With GGA-PBEsol, we obtain for a film with its surfaces parallel to the (100) planes of MnO2 (roughly 9 Å in thickness, outermost O sites occupied by Se) a work function φ of 5.31 eV. Calculations on a two-dimensional crystal of ordered W0.5Mo0.5S2 (No. 51) (number of layers: 2) with rev-vdW-DF2 yield an average nearest-neighbour interatomic distance of 2.410 Å, a vertical distance between the top and bottom atoms of 9.343 Å and a mean layer spacing of 6.198 Å. Calculations on CaF2 (Fm-3m) with GGA-PBEsol yield a volume per atom of 13.3 Å³ per atom. Experimentally, it has a volume of 13.58 Å³/atom (diffraction). With GGA-PBE, we obtain for Ni-site Au in L12 PdNi3 (4.17% Au doping) a cell length a of 3.666 Å, an avg. dopant–NN distance (12 neighbors) of 2.662 Å and a relative variation of the volume per atom of 1.832 %. Calculations on PtNiCu6 (No. 123) with GGA-PBEsol (remark: doubtful: the average over energy may be far from the value at the Fermi level itself, and can even change the other way) yield a DOS within ~0.4 eV of EF of 0.620 states/eV per atom. With GGA-PBEsol, we obtain for a neutral Mg monovacancy (site 2 of 2) in ordered Mg0.75Zn0.25S (No. 65) (supercell size: 32 atoms, reference: pure elements) a ΔEf of 5.23 eV. Calculations on a neutral Te monovacancy in a sheet of WSeTe (36-atom simulation cell) with r²SCAN (remark: doubtful) yield a CBM depth below vacuum of 4.33 eV. Calculations on a W2MoSi6(001) slab (No. 21) (19.9 Å thick layer) with WC (remark: doubtful: it includes the strain energy of another functional's geometry) yield a specific surface energy of 2.17 J/m2. Calculations on a rock-salt SnSb(110) slab (12.9 Å thick layer) with GGA-PBE yield a computed Eg of 0.00 eV. When bulk SnSb (alloy, R-3m) is measured, the band gap is 0 eV (metallic, no gap). With DFT-LDA, we obtain for a neutral Cu interstitial in Ge2BiSb3Te8 (P1) (28-atom cell, from the pure elements) (remark: doubtful: it includes the strain energy of another functional's geometry) a ΔEf of 0.48 eV. With DFT-LDA, we obtain for a two-dimensional crystal of 1T-TiSe2 (number of layers: 5) a DOS within ~0.2 eV of EF of 0.311 states/eV per atom. Calculations on a neutral Mo-on-W antisite (site 1 of 2) in W2MoS4Se2 (P3m1) (36-atom cell) with PBE+D3(BJ) yield an average nearest-neighbor outward relaxation at the defect site of -0.003 Å and a maximum host-atom displacement of 0.007 Å. Calculations on NbWSi4 (Cmmm) with r²SCAN yield a DOS within ~0.2 eV of EF of 0.240 states/eV per atom. Calculations on ZnScAlO4 (No. 74) with r²SCAN yield a cell length a of 5.839 Å, a b lattice parameter of 6.059 Å, a lattice parameter c of 8.416 Å, a density of 4.491 g/cm^3, an average nearest-neighbour interatomic distance of 1.956 Å and a mean Sc–neighbor distance (6 nearest neighbors) of 2.077 Å. With PET-OMAD-S (machine-learned potential), we obtain for ordered Ga0.2Al0.4In0.4Sb (No. 8) a heat of formation of -0.09 eV atom⁻¹. With GGA-PBE, we obtain for a WC-type MoC(11-20) slab (8.7 Å thick layer) a DOS within ~0.2 eV of EF of 0.446 states/eV per atom. With r²SCAN, we obtain for MoPO5 (No. 85) a heat of formation of -2.29 eV atom⁻¹. Calculations on OsPt4 (No. 166) with rev-vdW-DF2 yield a DOS within ~0.4 eV of EF of 1.146 states/eV per atom. With PBE+D3(BJ), we obtain for a neutral Si-on-C antisite defect (site 3 of 5) in ordered Ge0.2Si0.8C (No. 160) (supercell size: 40 atoms, reference: pure elements) (remark: doubtful: it includes the strain energy of another functional's geometry) a ΔEf of 3.65 eV. Calculations on the (001) surface of NiO (Fm-3m) (4.1 Å film) with GGA-PBE (remark: not the ground state; doubtful: it includes the strain energy of another functional's geometry) yield a specific surface energy of 0.32 J/m2. With PBE+D3(BJ), we obtain for a two-dimensional crystal of InS (No. 194) (number of layers: 2) a computed minimum vertical band gap of 1.452 eV. In experiments on bulk InS (β, orthorhombic), the smallest direct gap is 2.58 eV. Calculations on a CuBiOTe(100) slab (No. 129) (4.0 Å thick layer) with r2SCAN+rVV10 (remark: doubtful: so small a gap may close between the k-points) yield a computed Eg of 0.04 eV. In experiments on bulk CuBiOTe (P4/nmm), the band gap is 0.4 eV (optical measurement). Calculations on La substituting for Mg in MgZn2O3 (P21) (1 in 4) with SevenNet-l3i5 (machine-learned potential) yield an energy of substitution of 0.19 eV. With GGA-PBE, we obtain for a scheelite HfGeO4(001) slab (5.3 Å thick layer) an average nearest-neighbour interatomic distance of 1.857 Å, a film thickness t from the outermost nuclear positions of 4.417 Å and a shortest interatomic distance of 1.810 Å. Calculations on a ReSTe(110) slab (No. 216) (8.8 Å thick layer) with HSE (remark: doubtful: the k-mesh, or the interpolation on it, may be too coarse) yield a work function φ of 4.93 eV. With GGA-PBEsol, we obtain for Al-site Ge in ScGa2AlO6 (No. 146) (1 out of 4) an energy of substitution of 5.51 eV. With r²SCAN, we obtain for an YPtGa(10-10) slab (No. 189) (18.9 Å thick layer) a specific surface energy of 1.56 J/m2. Calculations on the (110) surface of rock-salt SrO (Fm-3m) (3.6 Å film) with DFT-LDA yield a CBM depth below vacuum of 1.61 eV. When SrO (Fm-3m) is measured, the electron affinity is 1 eV. Calculations on a two-dimensional crystal of ZrSSe with DFT-LDA yield a CBM depth below vacuum of 5.47 eV. Calculations on a two-dimensional crystal of Pt3SSe5 (No. 8) (number of layers: 2) with PBE+D3(BJ) yield an average nearest-neighbour interatomic distance of 2.478 Å, a vertical distance between the top and bottom atoms of 7.683 Å and a mean layer spacing of 4.971 Å. Calculations on ordered W0.5Mo0.5Te2 (No. 51) with r²SCAN (remark: doubtful) yield an electron band mass of 0.49 m0. With GGA-PBE, we obtain for Mo2SiGe (P21) a shortest interatomic distance of 2.439 Å.